DFT results

r2SCAN+rVV10 run on PbVO3 (space group I41md) finished: largest atomic moment = 0.41 μB, magnetisation = 0.09 T, size of the spin polarisation at Fermi level = 82 %, lead of parallel spins over the best other order = 8 meV per magnetic atom
r2SCAN+U run on monoclinic lithium cobalt oxide Li7Co3O10 (space group No. 12) finished: largest atomic moment = 1.47 μB, magnetisation = 0.00 T, lead of parallel spins over the best other order = -1 meV per magnetic atom
r2SCAN+U+rVV10 run on rhombohedral calcium iron oxide Ca4FeO5 (space group No. 166) (remark: the magnetic order is undecided) finished: largest atomic moment = 3.55 μB, magnetisation = 0.36 T, lead of parallel spins over the best other order = 0.0 meV per magnetic atom
DFT-r2SCAN run on tetragonal vanadium germanide V5Ge3 (space group No. 140) finished: largest atomic moment = 1.05 μB, magnetisation = 0.00 T, size of the spin polarisation at Fermi level = 0.0 %, lead of parallel spins over the best other order = -20 meV per magnetic atom
r2SCAN+rVV10 run on Gd2Mn2I (space group P63/mmc) finished: largest atomic moment = 7.23 μB, magnetisation = 0.00 T, size of the spin polarisation at Fermi level = 0.0 %
r2SCAN+U run on Cs4Co4O9 (space group P1) finished: largest atomic moment = 2.85 μB, magnetisation = 0.00 T, lead of parallel spins over the best other order = -340.5 meV per magnetic atom
DFT-r2SCAN run on orthorhombic ScVO(BO3) (space group No. 62) finished: largest atomic moment = 2.09 μB, magnetisation = 0.00 T, lead of parallel spins over the best other order = -83 meV per magnetic atom
DFT-r2SCAN run on rhombohedral europium cadmium oxide EuCdO2 (space group No. 166) (remark: the magnetic order is undecided) finished: largest atomic moment = 6.59 μB, magnetisation = 1.35 T, size of the spin polarisation at Fermi level = 91 %, lead of parallel spins over the best other order = 1 meV per magnetic atom
DFT-r2SCAN run on triclinic cesium copper oxide Cs3Cu4O8 (space group No. 2) finished: largest atomic moment = 0.09 μB, magnetisation = 0.04 T, size of the spin polarisation at Fermi level = 100 %, lead of parallel spins over the best other order = 13 meV per magnetic atom
DFT-r2SCAN run on Fe3Ir2 (space group R-3m) finished: largest atomic moment = 3.08 μB, magnetisation = 0.55 T, size of the spin polarisation at Fermi level = 2 %, lead of parallel spins over the best other order = -58.1 meV per magnetic atom
r2SCAN+U run on FeNbO4 (space group I41md) finished: largest atomic moment = 4.00 μB, magnetisation = 0.00 T, lead of parallel spins over the best other order = -79 meV per magnetic atom
r2SCAN+rVV10 run on CoRh2Se4 (space group C2/m) finished: largest atomic moment = 2.16 μB, magnetisation = 0.00 T, size of the spin polarisation at Fermi level = 0.0 %, lead of parallel spins over the best other order = -92 meV per magnetic atom
r2SCAN+U run on β-Fe2O(PO4) (space group No. 141) finished: largest atomic moment = 3.79 μB, magnetisation = 0.00 T, lead of parallel spins over the best other order = -57.6 meV per magnetic atom [lab value: Fe2O(PO4) (Pnma): ordered moment = 4.22 μB (for Fe, the larger of two iron sites, at 12.1 K)]
DFT-HSE06 run on monoclinic strontium copper cobalt fluoride SrCuCoF7 (space group No. 15) finished: largest atomic moment = 3.14 μB, magnetisation = 0.00 T, lead of parallel spins over the best other order = -23 meV per magnetic atom
DFT-r2SCAN run on MnTcSb2O6 (space group R3) (remark: the magnetic order is undecided) finished: largest atomic moment = 4.03 μB, magnetisation = 0.14 T, lead of parallel spins over the best other order = -130 meV per magnetic atom
DFT-r2SCAN run on rhombohedral Pb2PdTeO6 (space group No. 148) finished: largest atomic moment = 1.25 μB, magnetisation = 0.00 T, lead of parallel spins over the best other order = -42 meV per magnetic atom
DFT-r2SCAN run on triclinic FeCrO4(OH) (space group No. 2) finished: largest atomic moment = 3.81 μB, magnetisation = 0.00 T, lead of parallel spins over the best other order = -151 meV per magnetic atom
DFT-r2SCAN run on hexagonal intermetallic ThMn2Al3 (space group No. 191) finished: largest atomic moment = 3.42 μB, magnetisation = 0.72 T, size of the spin polarisation at Fermi level = 47 %, lead of parallel spins over the best other order = 68.4 meV per magnetic atom
r2SCAN+U run on orthorhombic Cr2O3F (space group No. 31) (remark: the magnetic order is undecided) finished: largest atomic moment = 2.26 μB, magnetisation = 0.97 T, size of the spin polarisation at Fermi level = 100 %, lead of parallel spins over the best other order = 1 meV per magnetic atom
r2SCAN+U run on monoclinic sodium molybdenum oxide NaMo2O4 (space group No. 10) finished: largest atomic moment = 1.74 μB, magnetisation = 0.00 T, lead of parallel spins over the best other order = -58 meV per magnetic atom
r2SCAN+rVV10 run on tetragonal NpOCl4 (space group No. 87) finished: largest atomic moment = 1.14 μB, magnetisation = 0.00 T, lead of parallel spins over the best other order = -11 meV per magnetic atom
r2SCAN+U run on monoclinic lanthanum chromium vanadium oxide La2CrVO6 (space group No. 12) (remark: the magnetic order is undecided) finished: largest atomic moment = 2.36 μB, magnetisation = 0.10 T, lead of parallel spins over the best other order = -30 meV per magnetic atom
r2SCAN+U run on Co4F15 (space group P2/m) (remark: the magnetic order is undecided) finished: largest atomic moment = 3.11 μB, magnetisation = 0.00 T, lead of parallel spins over the best other order = -31 meV per magnetic atom
DFT-r2SCAN run on cubic barium strontium vanadium oxide BaSrV2O6 (space group No. 225) finished: largest atomic moment = 0.85 μB, magnetisation = 0.20 T, size of the spin polarisation at Fermi level = 100 %, lead of parallel spins over the best other order = 9.4 meV per magnetic atom